GGA-PBEsol run on Pb2HfZrO6 [R3m] finished: c13 = 88.31 GPa, c33 = 195.4 GPa, c44 = 51.23 GPa
GGA-PBE run on MgCd2ZnTe4 [I-4] finished: c13 = 30.58 GPa, c33 = 49.57 GPa, c44 = 20.03 GPa, VRH Poisson's ratio = 0.323, longitudinal sound speed in the polycrystalline material = 3.351 km s⁻¹, polycrystalline shear wave velocity = 1.714 km s⁻¹
GGA-PBE run on Sc3GaAlN5 [R3m] finished: c13 = 88.32 GPa, c33 = 440.3 GPa, c44 = 101.9 GPa, VRH Poisson's ratio = 0.258, longitudinal sound speed in the polycrystalline material = 8.792 km s⁻¹, polycrystalline shear wave velocity = 5.023 km s⁻¹
r²SCAN run on Ag3In [P-6m2] finished: c13 = 67.49 GPa, c33 = 135.8 GPa, c44 = 27.55 GPa, VRH Poisson's ratio = 0.377, longitudinal sound speed in the polycrystalline material = 3.445 km s⁻¹, polycrystalline shear wave velocity = 1.530 km s⁻¹
rev-vdW-DF2 run on ZrSSe [P3m1] finished: c13 = 8.79 GPa, c33 = 40.05 GPa, c44 = 11.58 GPa, VRH Poisson's ratio = 0.217
GGA-PBEsol run on Al3PAs2 [P3m1] finished: c13 = 40.77 GPa, c33 = 149.1 GPa, c44 = 36.45 GPa
GGA-PBEsol run on barium iron niobate [P4/mmm] (remark: not the ground state) finished: c13 = 88.78 GPa, c33 = 157.5 GPa, c44 = 95.76 GPa, max. atomic spin moment m_s = 3.088 Bohr magnetons
r²SCAN+rVV10 run on LuSH [P4/nmm] finished: c13 = 62.33 GPa, c33 = 141.9 GPa, c44 = 65.82 GPa, VRH Poisson's ratio = 0.229, longitudinal sound speed in the polycrystalline material = 4.861 km s⁻¹, polycrystalline shear wave velocity = 2.881 km s⁻¹
GGA-PBEsol run on L10 NiPt [P4/mmm] finished: c13 = 199.3 GPa, c33 = 306.3 GPa, c44 = 136.4 GPa, max. atomic spin moment m_s = 0.645 Bohr magnetons, polycrystalline shear wave velocity = 2.507 km s⁻¹, Debye temperature derived from elastic moduli = 357.1 K [measured: Ni0.5Pt0.5 (alloy, Fm-3m): ordered moment 0.28 μB (for Ni, magnetic diffuse neutron scattering)]
AM05 run on LiCaP [P-62m] finished: c13 = 27.30 GPa, c33 = 124.3 GPa, c44 = 50.51 GPa, VRH Poisson's ratio = 0.175, longitudinal sound speed in the polycrystalline material = 6.908 km s⁻¹, polycrystalline shear wave velocity = 4.335 km s⁻¹
GGA-PBE run on TlBi2 [P6/mmm] finished: c13 = 17.59 GPa, c33 = 67.44 GPa, c44 = 11.88 GPa, direction-averaged Drude plasma frequency = 7.256 eV, ħω_p,ab = 6.720 eV, bare c-axis plasma frequency ω_p,c = 8.224 eV
r²SCAN run on GaBP2 [P-4m2] finished: c13 = 74.17 GPa, c33 = 237.8 GPa, c44 = 95.46 GPa, VRH Poisson's ratio = 0.214, empirical Vickers hardness estimate = 12.90 GPa, longitudinal sound speed in the polycrystalline material = 7.934 km s⁻¹
LDA run on SnSi7 [I-42m] finished: c13 = 57.81 GPa, c33 = 139.1 GPa, c44 = 66.70 GPa, VRH Poisson's ratio = 0.234, empirical Vickers hardness estimate = 8.306 GPa, longitudinal sound speed in the polycrystalline material = 7.196 km s⁻¹
PBEsol+D3 run on In2GaAlO6 [P-6m2] finished: c13 = 130.8 GPa, c33 = 301.4 GPa, c44 = 99.51 GPa, VRH Poisson's ratio = 0.313, longitudinal sound speed in the polycrystalline material = 6.859 km s⁻¹, polycrystalline shear wave velocity = 3.581 km s⁻¹
LDA run on SnHgS2 [R-3m] finished: c13 = 62.16 GPa, c33 = 105.5 GPa, c44 = 12.56 GPa, VRH Poisson's ratio = 0.416, longitudinal sound speed in the polycrystalline material = 3.584 km s⁻¹, polycrystalline shear wave velocity = 1.359 km s⁻¹
GGA-PBEsol run on NbTaSi2 [P4/mmm] finished: c13 = 48.48 GPa, c33 = 402.7 GPa, c44 = 29.06 GPa, VRH Poisson's ratio = 0.326, longitudinal sound speed in the polycrystalline material = 5.552 km s⁻¹, polycrystalline shear wave velocity = 2.822 km s⁻¹
GGA-PBEsol run on L10 titanium aluminide finished: c13 = 89.59 GPa, c33 = 170.4 GPa, c44 = 117.2 GPa, VRH Poisson's ratio = 0.257, longitudinal sound speed in the polycrystalline material = 7.327 km s⁻¹, polycrystalline shear wave velocity = 4.191 km s⁻¹ [measured: TiAl (γ, P4/mmm): Poisson's ratio 0.238]
GGA-PBE run on GaScInN3 [P3m1] finished: c13 = 86.48 GPa, c33 = 372.4 GPa, c44 = 83.69 GPa, VRH Poisson's ratio = 0.287, longitudinal sound speed in the polycrystalline material = 6.837 km s⁻¹, polycrystalline shear wave velocity = 3.737 km s⁻¹
rVV10 run on 2H-tungsten disulfide finished: c13 = 12.88 GPa, c33 = 57.24 GPa, c44 = 14.32 GPa, VRH Poisson's ratio = 0.233
LDA run on CsPbClBr2 [P4/mmm] finished: c13 = 8.22 GPa, c33 = 67.56 GPa, c44 = 4.31 GPa
GGA-PBE run on RbBiTe2 [P63/mmc] finished: c13 = 15.57 GPa, c33 = 41.88 GPa, c44 = 14.95 GPa, VRH Poisson's ratio = 0.261, longitudinal sound speed in the polycrystalline material = 2.753 km s⁻¹, polycrystalline shear wave velocity = 1.567 km s⁻¹
GGA-PBE run on B2NP [R3m] finished: c13 = 71.27 GPa, c33 = 599.7 GPa, c44 = 179.6 GPa
r²SCAN run on bct tin [I4/mmm] (remark: doubtful: it relaxed to a cell whose proportions differ from the given one's by over 8%) finished: c13 = 47.06 GPa, c33 = 84.31 GPa, c44 = 6.45 GPa, VRH Poisson's ratio = 0.394 [measured: Sn (tetragonal, I41/amd): Poisson's ratio 0.33 (298 K)]
PBE+D3(BJ) run on Mg2Br3I [P3m1] finished: c13 = 6.89 GPa, c33 = 22.98 GPa, c44 = 5.97 GPa
rVV10 run on InSbSe3 [R3m] finished: c13 = 23.53 GPa, c33 = 42.10 GPa, c44 = 8.82 GPa, VRH Poisson's ratio = 0.350
GGA-PBEsol run on MgPbSSe [R3m] finished: c13 = 44.71 GPa, c33 = 102.0 GPa, c44 = 43.69 GPa
GFN1-xTB (tight binding) run on WMo3S8 [P-6m2] (remark: doubtful: it relaxed to a cell whose proportions differ from the given one's by over 8%) finished: c13 = 12.27 GPa, c33 = 82.77 GPa, c44 = 7.83 GPa, VRH Poisson's ratio = 0.291
GGA-PBEsol run on SnGeO4 [P-42_1m] finished: c13 = 151.4 GPa, c33 = 465.5 GPa, c44 = 105.1 GPa, VRH Poisson's ratio = 0.282, longitudinal sound speed in the polycrystalline material = 7.260 km s⁻¹, polycrystalline shear wave velocity = 4.003 km s⁻¹
GGA-PBE run on GaYN2 [P-4m2] finished: c13 = 106.7 GPa, c33 = 160.6 GPa, c44 = 32.41 GPa
PBE+D3 run on Al3PAsSb [P3m1] finished: c13 = 32.77 GPa, c33 = 135.7 GPa, c44 = 33.22 GPa, VRH Poisson's ratio = 0.256, empirical Vickers hardness estimate = 5.756 GPa, longitudinal sound speed in the polycrystalline material = 5.749 km s⁻¹
GGA-PBE run on ScInN2 [P-3m1] finished: c13 = 86.77 GPa, c33 = 357.0 GPa, c44 = 98.06 GPa, VRH Poisson's ratio = 0.237, longitudinal sound speed in the polycrystalline material = 7.223 km s⁻¹, polycrystalline shear wave velocity = 4.240 km s⁻¹
revPBE+D3(BJ) run on chalcopyrite-type zinc germanium phosphide finished: c13 = 63.98 GPa, c33 = 131.2 GPa, c44 = 69.10 GPa, VRH Poisson's ratio = 0.247, longitudinal sound speed in the polycrystalline material = 6.078 km s⁻¹, polycrystalline shear wave velocity = 3.522 km s⁻¹